First-principles data

an ordered ZnSe₀.₂Te₀.₈(112̄0) slab [R3m, rhombohedral] (film 6.4 angstroms in thickness) was studied in WC, where its electron affinity equals 3.6 eV.
a BiSbSe₃(010) slab [Cc, monoclinic] (film 11.2 angstroms in thickness) was studied in PBE, where its electron affinity equals 3.8 eV.
A neutral In vacancy defect (v_In) in a sheet of ordered In₀.₅Ga₀.₅S (36-atom simulation cell) was studied in r2SCAN+D4 (remark: doubtful), where its electron affinity equals 6.4 eV.
Within PBE+D3(BJ), a two-dimensional crystal of Sn₃S₂Se₄ [C2/m, monoclinic] (layer count 1) is found to have an electron affinity of 5.2 eV.
A two-dimensional crystal of LaOI [P4/nmm, tetragonal] (2 ML) was studied in HSE06, where its electron affinity equals 2.5 eV.
Within HSE06@PBE, an ordered Hf₀.₅Zr₀.₅O₂(010) slab [P2₁/m, monoclinic] (film 7.1 angstroms in thickness) is found to have an electron affinity of 1.6 eV.
Within r2SCAN+rVV10, a GeSiN₂O(100) slab [P2₁, monoclinic] (film 4.8 angstroms in thickness) is found to have an electron affinity of 3.9 eV.
The (110) surface of zinc-blende AlP [F-43m] (11.7 Å film) was studied in PBE, where its electron affinity equals 4.4 eV.
Within revPBE, the (001) surface of scheelite-type YVO4 [I41/a] (11.3 Å film) is found to have an electron affinity of 4.3 eV.
Within PBE+D3(BJ), a two-dimensional crystal of SiP₂ [Pbam, orthorhombic] (3 ML) is found to have an electron affinity of 4.3 eV.
The (010) surface of CdHgZnTe3 [Imm2] (4.5 Å film) was studied in WC, where its electron affinity equals 3.2 eV.
Within PBEsol, a cubic BP(110) slab (film 11.3 angstroms in thickness) is found to have an electron affinity of 5.4 eV.
a Zn₂SiO₄(010) slab [Pbam, orthorhombic] (film 4.7 angstroms in thickness) was studied in LDA, where its electron affinity equals 3.3 eV.
Within PBE, a sheet of CdGeCl6 is found to have an electron affinity of 4.9 eV.
A sheet of HfSSe [P3m1] (4 layers) was studied in HSE06 (remark: doubtful), where its electron affinity equals 5.0 eV.
an AlInO₃(101̄0) slab [P6₃/mmc, hexagonal] (film 11.3 angstroms in thickness) was studied in PBE, where its electron affinity equals 4.2 eV.
A film with its surfaces parallel to the (100) planes of InGaO₃ (slab thickness of about 13 Å, indexed in the ordered cell, In atoms nearest the surface replaced with Sc) was studied in r²SCAN, where its electron affinity equals 3.7 eV.
A two-dimensional crystal of HfZrSeS₃ was studied in PBE, where its electron affinity equals 5.3 eV.
a MgCu₂O₃(100) slab [Pmmn, orthorhombic] (film 8.1 angstroms in thickness) was studied in PBE, where its electron affinity equals 4.4 eV.
Within HSE06, the (10-10) surface of Sn3SeTe2 [P-3m1] (11.3 Å film) (remark: doubtful: the step to a band edge, which was taken from another method's bands, may not hold here) is found to have an electron affinity of 4.2 eV.
The (11-20) surface of SnGe [P3m1] (4.3 Å film, hydrogen-capped) was studied in PBE, where its electron affinity equals 3.2 eV.
The (11-20) surface of MgPbSSe [R3m] (6.1 Å film) was studied in LDA, where its electron affinity equals 4.1 eV.
a CuPt-ordered In₀.₅Ga₀.₅Sb(112̄0) slab [R3m, rhombohedral] (film 8.9 angstroms in thickness) was studied in optB86b-vdW, where its electron affinity equals 4.1 eV.
a ZrO₂(010) slab [Pnma, orthorhombic] (film 6.8 angstroms in thickness) was studied in AM05, where its electron affinity equals 2.1 eV. When ZrO2 (phase not stated) is measured, the electron affinity is 2.07 eV.
A two-dimensional crystal of PtTe₂ was studied in LDA, where its electron affinity equals 4.3 eV.
Within r²SCAN, a two-dimensional crystal of CrSiTe₃ [R3̄, rhombohedral] (2 ML) is found to have an electron affinity of 4.4 eV.
Within PBE, an InGaAlAs₃(010) slab [Cm, monoclinic] (film 6.2 angstroms in thickness) is found to have an electron affinity of 4.6 eV.
Within HSE06, an YNbO₄(010) slab [P2/c, monoclinic] (film 10.8 angstroms in thickness) is found to have an electron affinity of 3.4 eV.
Within PBEsol, the (11-20) surface of Ge3C [R3m] (3.7 Å film) is found to have an electron affinity of 4.2 eV.
Within LDA, a TiO₂(010) slab [Pnma, orthorhombic] (film 7.5 angstroms in thickness) is found to have an electron affinity of 4.8 eV. In experiments on TiO2 (rutile, P42/mnm), the electron affinity is 4 eV.
Within PBEsol, a sheet of Pt3Se5S (remark: doubtful) is found to have an electron affinity of 4.5 eV.
Within r²SCAN, a Cu₂O(111) slab [Pn3̄m, cubic] (film 7.3 angstroms in thickness) is found to have an electron affinity of 4.1 eV. In experiments on Cu2O (cuprite, Pn-3m), the electron affinity is 3.2 eV.